{"formula": "chromium germanium carbide MAX phase", "xc": "r²SCANh", "elastic tensor component C33 [GPa]": 255, "elastic tensor component C44 [GPa]": 104, "elastic tensor component C66 [GPa]": 93.7}
{"formula": "ZnWO4", "sg": "P2/c", "xc": "PBE+U", "remark": "without LO-TO splitting", "maximum zone-center phonon frequency (no LO-TO splitting) [1/cm]": 861, "experiment": "highest zone-centre phonon = 908 cm⁻¹ (wolframite, monoclinic, powder, 300 K, Raman scattering)"}
{"formula": "Ba3MgTa2O9 (barium magnesium tantalate)", "sg": "P-3m1, trigonal", "xc": "r²SCAN+D3", "total (electronic + ionic) dielectric constant": 26.5, "experiment": "static permittivity = 24 (ceramic, at 10 GHz)"}
{"formula": "Cr2N (dichromium nitride)", "sg": "P-31m, trigonal", "xc": "r²SCAN+D4", "a-axis length [angstrom]": 4.833, "unit-cell parameter c [angstrom]": 4.519, "experiment": "a = 4.759, c = 4.438 Å (hexagonal close-packed, N superlattice, Cr-rich end of homogeneity range)"}